Calculated properties

| Crystal | Symmetry | System | Functional | Remark | Result | experiment |
|---|---|---|---|---|---|---|
| AuPd3Sn4 | C2/m | - | GGA-PBEsol | - | V/N 20.3 Å3/atom | - |
| AsMn2P2 | P6_3/mmc | +2.25% biaxial (11-20) strain at constant perpendicular cell length | rev-vdW-DF2 | - | calculated VBM–CBM gap 0.00 eV | - |
| Ag3As (silver arsenide) | Pmm2 | (001) in-plane biaxial strain of +2% | GGA-PBEsol | - | V/N 17.4 Å3/atom | - |
| willemite-II silicon nitride | I-43d | +2.4% axial strain in the [111] direction | GGA-PBE | - | a-axis length 6.523 Å; mass density 3.359 g/cm^3; mean nearest-neighbor separation 1.757 Å; shortest Si–neighbor distance in the first coordination shell 1.755 Å; longest Si–neighbour distance in the first coordination sphere 1.775 Å; mean transverse strain ε_trans -0.408 % | unstrained Si3N4 (phase not stated): density = 3.18 g/cm³ (whiskers) |
| CdLi2Pb | Fm-3m | - | GGA-PBE | - | a-axis length 6.856 Å; mass density 6.874 g/cm^3; mean nearest-neighbor separation 2.969 Å | a = 6.69 Å (diffraction) |
| GeO8Si3 | P312 | - | rigid-ion Morse (force field) | - | energy difference ΔE with respect to the P3 ordered configuration -0.892 meV per atom | - |
| Bi5SbTe6 | P3m1 | +1.5% biaxial (0001) strain at constant perpendicular cell length | PBE+D3(BJ) | - | mean nearest-neighbor separation 3.105 Å; shortest Bi–neighbor distance in the first coordination shell 3.077 Å; longest Bi–neighbour distance in the first coordination sphere 3.275 Å | - |
| GeO7SiY2 | Cm | - | GW (G0W0 from PBE) | - | calculated E_g^dir 6.523 eV | - |
| CoNiSi2 | Pmn2_1 | (100) in-plane biaxial strain of -1.5% | GFN1-xTB (tight binding) | - | energy difference ΔE with respect to the unstrained lattice 3.330 meV per atom; avg. in-plane stress (+ = tension) -2.328 GPa | - |
| CN2NbW2 | P3m1 | - | PET-OMAD-S (machine-learned potential) | - | min. optical phonon freq. at Γ (imag. as negative) 103.0 cm^-1 | - |
| SnO2 (tin dioxide) | P3_221 | - | PBE0 | - | calculated VBM–CBM gap 4.14 eV | SnO2 (phase not stated): band gap = 3.5 eV (before swift heavy ion irradiation) |
| tetragonal perovskite potassium niobate | - | -1.5% axial strain in the [110] direction | GGA-PBEsol | without LO-TO splitting | highest optical phonon frequency at Γ 595 cm^-1 | unstrained KNbO3 (orthorhombic perovskite, Amm2): highest zone-centre phonon = 601 cm⁻¹ (ceramic, Raman) |
| AuBr | P42/ncm | +0.8% biaxial strain in the (001) plane | PBE+D3(BJ) | - | a-axis length 4.239 Å; lattice constant c 12.22 Å; mass density 8.379 g/cm^3; mean nearest-neighbor separation 2.480 Å; shortest Au–neighbor distance in the first coordination shell 2.480 Å; longest Au–neighbour distance in the first coordination sphere 2.480 Å | unstrained AuBr (P42/ncm): a = 4.296, c = 12.146 Å (diffraction); unstrained AuBr (tetragonal): density = 8.2 g/cm³ (298 K) |
| BiInSe3 | - | nanosheet, both in-plane lattice constants changed by +0.75% | HSE06 | doubtful | EA 4.45 eV | - |
| alpha-titanium(III) oxide | - | - | LDA | doubtful | DOS near E_F (about ±0.2 eV) 0.409 states/eV per atom | - |
| GeSi5 | Pmma | at 1.5 GPa | HSEsol | - | calculated E_g^dir 1.243 eV | - |
| HgPb4Se5 | I4/mmm | - | PET-OMat-S (machine-learned potential) | - | formation energy -0.45 eV/atom | - |
| Al3Ga5N8 | Cm | (001) in-plane biaxial strain of +1.2% | HSE06@PBE | - | calculated E_g^dir 3.638 eV | - |
| Bi2PbSi | R3m | - | GGA-PBEsol | - | a-axis length 4.863 Å; lattice constant c 19.73 Å; mass density 8.051 g/cm^3; mean nearest-neighbor separation 2.873 Å | - |
| CoK3O4Pd | Cmcm | - | PBE+U | - | a-axis length 6.158 Å; lattice parameter b 9.399 Å; lattice constant c 11.05 Å | - |
| MnSn2Zr | Pmm2 | alternating spin-up and spin-down (001) planes | GGA-PBE | - | V/N 21.9 Å3/atom | - |
| GeO6Si2 | C222 | +3% biaxial (010) strain at constant perpendicular cell length | GGA-PBEsol | - | mean nearest-neighbor separation 1.653 Å; shortest Si–neighbor distance in the first coordination shell 1.639 Å; longest Si–neighbour distance in the first coordination sphere 1.644 Å | - |
| BaSrZrTiO6 | P42/m | - | GGA-PBE | doubtful: it includes the strain energy of another functional's geometry | formation energy -3.17 eV/atom | - |
| 4H-zinc sulfide | P6_3mc | - | PET-MAD-S 1.6 (machine-learned potential) | - | formation energy -1.02 eV/atom | ZnS (phase not stated): formation enthalpy = -205.98 kJ/mol (298.15 K) |
| wurtzite gallium antimonide | - | (0001) in-plane biaxial strain of +0.5% | vdW-DF-C09 | - | V/N 29.6 Å3/atom | - |
| BaHfO2 | R3m | - | GGA-PBEsol | - | V/N 19.7 Å3/atom | - |
| GeSiW | I4mm | (001) in-plane biaxial strain of -1.5% | GGA-PBEsol | - | a-axis length 3.208 Å; lattice constant c 8.070 Å; mass density 11.38 g/cm^3; mean nearest-neighbor separation 2.619 Å; shortest Ge–neighbor distance in the first coordination shell 2.648 Å; longest Ge–neighbour distance in the first coordination sphere 2.667 Å | - |
| Co8IrTa2Ti | Cm | - | GGA-PBE | - | formation energy -0.29 eV/atom | - |
| ilmenite-type manganese metastannate | R-3 | +2.25% shear, axes [11-20] and [0001] | rigid-ion Morse (force field) | not the ground state | energy difference ΔE with respect to the unstrained lattice 0.989 meV per atom; shearing stress 1.159 GPa | - |
| As2Te3 (arsenic telluride) | C2/m | - | PBE+D3(BJ) | - | V/N 27.5 Å3/atom | volume = 28.45 Å³/atom (diffraction) |
| SrSnS3 | Pnma | - | MACE-MPA-0 (machine-learned potential) | - | formation energy -1.02 eV/atom | - |
| RuCuCo | P3m1 | - | GGA-PBE | - | calculated VBM–CBM gap 0.00 eV | - |